Calculated properties

* MnCl2 (manganese(II) chloride) (No. 164): rVV10 (remark: not the ground state) bulk modulus 26 GPa [expt.: MnCl2 (R-3m): bulk modulus = 17.8 GPa]
* Co2FeNi (No. 123): r²SCAN (remark: doubtful: it includes the strain energy of another functional's geometry) formation energy -0.06 eV per atom
* Ag2S (silver sulfide) (No. 194): PW91 (remark: doubtful) density of states within about 0.2 eV of the Fermi level 0.106 states/eV per atom
* Au3Fe (No. 12): MACE-MPA-0 (machine-learned potential) shear modulus (Hill average) 30.45 GPa, Young's modulus (Hill average) 84.76 GPa, Poisson's ratio (Hill average) 0.392, longitudinal speed of sound in a polycrystal 3.272 km/s, transverse speed of sound in a polycrystal 1.379 km/s, elastic Debye temperature 181.4 K
* CoO2Zn (No. 166), initial symmetry R-3m: r²SCAN (remark: not the ground state) largest spin moment on one atom 2.663 μB
* YSc2InN4 (Pmm2), +1.6% biaxial strain in the (001) plane: GGA-PBE lattice constant a 3.349 Å, lattice constant b 4.741 Å, lattice constant c 6.528 Å, density 5.602 g/cm³, mean distance to the nearest neighbour 2.296 Å, shortest distance from In to its first shell of neighbours 2.366 Å
* Ti3Hf2C2N3 (I4/mmm), +1.6% biaxial strain in the (001) plane: GGA-PBE calculated band gap 0.00 eV
* ordered AlP0.6As0.4 (No. 160): GGA-PBEsol volume 21.4 Å³ per atom
* GeLi2O6W (No. 83): GGA-PBEsol (remark: without LO-TO splitting) highest zone-center phonon frequency 888 cm⁻¹
* Cd6S3Se2Te (No. 157), uniaxial strain ε = +3% along [1-100]: GGA-PBE energy relative to the unstrained cell 3.134 meV/atom, uniaxial stress, positive in tension 1.229 GPa
* OTe2Y2 (No. 187): GGA-PBE elastic Debye temperature 218.8 K
* F3LiV (No. 148), biaxial ε∥ = +1%, (0001) plane: WC (remark: doubtful) mean electron effective mass 4.72 electron masses
* cristobalite-type BAsO4 (I-4), +1% biaxial strain in the (110) plane: GGA-PBEsol volume 11.8 Å³ per atom [expt.: unstrained BAsO4 (I-4): volume = 11.26 Å³/atom (diffraction)]
* GeSb4Se8Sn (No. 8): LDA (remark: doubtful: it includes the strain energy of another functional's geometry) formation energy -0.16 eV per atom
* MgPd2Sr2 (No. 15): r²SCAN mean distance from the Mg site to its 4 nearest neighbours 2.711 Å
* ordered Sn0.5Ge0.125Si0.375 (No. 6), uniaxial strain ε = -2% along [010]: GGA-PBE longest distance from Si to its first shell of neighbours 2.741 Å, mean transverse strain 0.542 %
* orthorhombic-I zirconia: HSE06@PBE calculated smallest direct gap 5.578 eV [expt.: ZrO2 (monoclinic, P21/c): smallest direct gap = 5.3 eV (electron energy loss spectroscopy)]
* Fe2CoNi (P4/mmm): GGA-PBEsol lattice constant a 2.886 Å, lattice constant c 15.84 Å, density 8.663 g/cm³, mean distance to the nearest neighbour 2.426 Å
* Al4NP3 (No. 215): GGA-PBE formation energy -0.65 eV per atom
* CoMnNi2 (No. 10): SevenNet-l3i5 (machine-learned potential) formation energy 0.02 eV per atom
* Ca4Al6O13 (tetracalcium trialuminate) (No. 217), biaxial ε∥ = -3%, (001) plane: GGA-PBE density 2.594 g/cm³, mean distance to the nearest neighbour 1.868 Å, shortest distance from Al to its first shell of neighbours 1.760 Å, longest distance from Al to its first shell of neighbours 1.766 Å, strain normal to the (001) plane 3.252 % [expt.: unstrained Ca4Al6O13 (sodalite type, I-43m): density = 2.5 g/cm³ (single crystal, directly measured density)]
* Na2O (sodium oxide) (No. 224): PET-OMAD-S (machine-learned potential) shear modulus (Hill average) 17.97 GPa, Young's modulus (Hill average) 45.76 GPa, elastic constant C11 40.80 GPa, elastic constant C12 30.03 GPa, elastic constant C44 37.82 GPa, Poisson's ratio (Hill average) 0.273
* Cd2MgS4Zn (No. 160): GGA-PBEsol formation energy -0.85 eV per atom
* AsIn6P5 (No. 21), biaxial ε∥ = -0.8%, (001) plane: PET-MAD-S 1.6 (machine-learned potential) volume 26.0 Å³ per atom
* CsCl-type MnZn: MACE-MPA-0 (machine-learned potential) volume 13.7 Å³ per atom [expt.: volume = 14.47 Å³/atom (diffraction)]
* B2CoNi (No. 31): MACE-MPA-0 (machine-learned potential) formation energy -0.31 eV per atom
* zinc-blende ZnS (No. 216), +2.4% (001) biaxial strain, out-of-plane dimension fixed: HSE06@PBE calculated band gap 2.85 eV [expt.: unstrained ZnS (sphalerite, F-43m): band gap = 3.6 eV (at Γ)]
* wurtzite aluminum nitride (No. 186): PBE+D3(BJ) calculated smallest direct gap 4.312 eV [expt.: band gap = 6.2 eV (2H, 300 K)]
* CdHgSe4Zn2 (No. 156): PET-OMAD-S (machine-learned potential) (remark: without LO-TO splitting) highest zone-center phonon frequency 223 cm⁻¹
* GeSi4Sn (No. 44), biaxial ε∥ = -1.5%, (001) plane: GGA-PBEsol (remark: without LO-TO splitting) highest zone-center phonon frequency 470 cm⁻¹
* HgTe6Zn5 (No. 6): Stillinger-Weber (force field) (remark: without LO-TO splitting) highest zone-center phonon frequency 275 cm⁻¹
* O6RuSnSr2 (No. 123), pressure: 8 GPa: vdW-DF-cx (remark: not the ground state; doubtful) spin polarisation near the Fermi level 8.44 %, largest spin moment on one atom 0.229 μB